DFT results

| compound | symmetry | case | theory | remark | result | experimental value |
|---|---|---|---|---|---|---|
| CuSnO₂ | P4mm, no. 99 | - | LDA | - | average DOS within approximately ±0.2 eV of the Fermi level 0.440 states/eV per atom; mean magnitude of the group velocity on the Fermi surface 3.191 10⁵ m/s | - |
| Ni₄In₃Al₃ | P2/m, no. 10 | - | PBEsol | - | average DOS within approximately ±0.2 eV of the Fermi level 0.317 states/eV per atom | - |
| Pt₃SSe₅ | P3m1, no. 156 | +1% (0001) biaxial strain | PBE+D3(BJ) | - | average DOS within approximately ±0.2 eV of the Fermi level 0.226 states/eV per atom; strain energy per atom 2.196 meV atom⁻¹; ⟨σ_∥⟩ (tension positive) 1.908 GPa | - |
| fcc Au | - | - | LDA | - | average DOS within approximately ±0.2 eV of the Fermi level 0.272 states/eV per atom; mean magnitude of the group velocity on the Fermi surface 13.87 10⁵ m/s; VRH shear modulus G 24.33 GPa; E_VRH 70.03 GPa; elastic tensor component C11 201.9 GPa; elastic tensor component C12 187.8 GPa | shear modulus 28 GPa (fcc, polycrystal), Young's modulus 80 GPa (fcc, 298 K), C11 187 GPa (fcc, single crystal), C12 161 GPa |
| Mg2PbSbBr3 | P4/mmm | at 1 GPa | RPBE | - | average DOS within approximately ±0.2 eV of the Fermi level 0.124 states/eV per atom | - |
| α-ZrSi | Pnma | - | PBEsol | - | average DOS within approximately ±0.2 eV of the Fermi level 0.263 states/eV per atom | - |
| Ni₄CuIn₅ | P4/m, no. 83 | - | r²SCAN | - | average DOS within approximately ±0.2 eV of the Fermi level 0.353 states/eV per atom | - |
| Nb2AsP | Imm2 | -1% biaxial strain in the (001) plane | RPBE | doubtful | average DOS within approximately ±0.2 eV of the Fermi level 0.208 states/eV per atom | - |
| Cu2AuCl3 | P-3m1 | - | PBE | doubtful | average DOS within approximately ±0.2 eV of the Fermi level 0.204 states/eV per atom | - |
| Ti₂NbTaSi₄ | Pmmm, no. 47 | -0.8% (010) biaxial strain | PBEsol | doubtful: the k-mesh, or the interpolation on it, may be too coarse | average DOS within approximately ±0.2 eV of the Fermi level 0.534 states/eV per atom | - |
| NbSiC2 | P63mc | - | LDA | - | average DOS within approximately ±0.2 eV of the Fermi level 0.428 states/eV per atom | - |
| PbTi₂ZrO₆ | P4/mmm, no. 123 | - | PBE | - | average DOS within approximately ±0.2 eV of the Fermi level 0.513 states/eV per atom; spin polarisation near the Fermi level 34.80 %; largest local magnetic moment (spin contribution) 0.668 μB | - |
| FePtPdNi | Pmmm, no. 47 | - | PBE | - | average DOS within approximately ±0.2 eV of the Fermi level 0.870 states/eV per atom; mean magnitude of the group velocity on the Fermi surface 2.986 10⁵ m/s; spin polarisation near the Fermi level -58.66 %; largest local magnetic moment (spin contribution) 3.185 μB | - |
| TiSiP₂I₂ | Pm, no. 6 | at a pressure of 0.5 GPa | LDA | - | average DOS within approximately ±0.2 eV of the Fermi level 0.310 states/eV per atom | - |
| CuO | P63mc | - | r²SCAN | - | average DOS within approximately ±0.2 eV of the Fermi level 1.121 states/eV per atom; mean magnitude of the group velocity on the Fermi surface 2.314 10⁵ m/s | - |
| HfMoN₂ | P3m1, no. 156 | constrained to the TiMoN₂ lattice | PBE | - | average DOS within approximately ±0.2 eV of the Fermi level 0.357 states/eV per atom; mean magnitude of the group velocity on the Fermi surface 2.483 10⁵ m/s | - |
| rock-salt HfC | - | - | MS2 | - | average DOS within approximately ±0.2 eV of the Fermi level 0.133 states/eV per atom; VRH shear modulus G 199.4 GPa; E_VRH 475.2 GPa; elastic tensor component C11 559.1 GPa; elastic tensor component C12 106.0 GPa; elastic tensor component C44 183.1 GPa | shear modulus 193 GPa (polycrystal, 298 K, C/Hf 0.967, adjusted to zero porosity), Young's modulus 460 GPa, C11 500 GPa, C12 114 GPa (B1 NaCl, 298 K), C44 180 GPa |
| SnTa2CGe2 | I-4m2 | - | AM05 | - | average DOS within approximately ±0.2 eV of the Fermi level 0.622 states/eV per atom | - |
| As3Se2S | P-3m1 | at 20 GPa | LDA | - | average DOS within approximately ±0.2 eV of the Fermi level 0.419 states/eV per atom | - |
| ZrTaSi2 | Pmc21 | - | vdW-DF-cx | - | average DOS within approximately ±0.2 eV of the Fermi level 0.440 states/eV per atom | - |
| Hg₂O | Pn-3m, no. 224 | - | PBEsol | doubtful | average DOS within approximately ±0.2 eV of the Fermi level 0.229 states/eV per atom | - |
| In₂CuSn | Pm, no. 6 | - | r²SCAN | - | average DOS within approximately ±0.2 eV of the Fermi level 0.328 states/eV per atom; mean magnitude of the group velocity on the Fermi surface 9.581 10⁵ m/s | - |
| Sn₅Ge₃ | Cm, no. 8 | +3% strain along [010], no Poisson relaxation | rSCAN | - | average DOS within approximately ±0.2 eV of the Fermi level 0.059 states/eV per atom | - |
| cubic MoC | Fm-3m | at 3 GPa | LDA (VWN) | - | average DOS within approximately ±0.2 eV of the Fermi level 0.611 states/eV per atom; mean magnitude of the group velocity on the Fermi surface 6.080 10⁵ m/s | - |
| PtCu₃ | P-6m2, no. 187 | - | PBE | - | average DOS within approximately ±0.2 eV of the Fermi level 0.344 states/eV per atom; mean magnitude of the group velocity on the Fermi surface 8.415 10⁵ m/s | - |
| Fe₃Co₂Ni | P4/mmm, no. 123 | - | optB88-vdW | - | average DOS within approximately ±0.2 eV of the Fermi level 1.083 states/eV per atom; spin polarisation near the Fermi level -76.01 %; largest local magnetic moment (spin contribution) 2.672 μB | - |
| BaSrFeBiO₆ | F-43m, no. 216 | at a pressure of 2 GPa | optB86b-vdW | not the ground state; doubtful | average DOS within approximately ±0.2 eV of the Fermi level 0.194 states/eV per atom; spin polarisation near the Fermi level -81.22 % | - |
| PtNi₃Si₄ | Pm, no. 6 | - | PBE | - | average DOS within approximately ±0.2 eV of the Fermi level 0.302 states/eV per atom | - |
| IrPtGeSi | Pm, no. 6 | +1% (010) biaxial strain | r2SCAN+rVV10 | - | average DOS within approximately ±0.2 eV of the Fermi level 0.162 states/eV per atom | - |
| fluorite-type AuAl₂ | - | uniaxial strain ε = +0.75% along [001] | PBE | - | average DOS within approximately ±0.2 eV of the Fermi level 0.308 states/eV per atom; mean magnitude of the group velocity on the Fermi surface 10.88 10⁵ m/s; strain energy per atom 0.225 meV atom⁻¹; tension-positive uniaxial stress 0.517 GPa | - |
| BiNbSe4 | P-6m2 | -3.6% biaxial strain in the (0001) plane, other dimensions held | PBE | - | average DOS within approximately ±0.2 eV of the Fermi level 0.844 states/eV per atom | - |
| Pt2Pd2GeSi3 | Pm | - | PBE | - | average DOS within approximately ±0.2 eV of the Fermi level 0.255 states/eV per atom | - |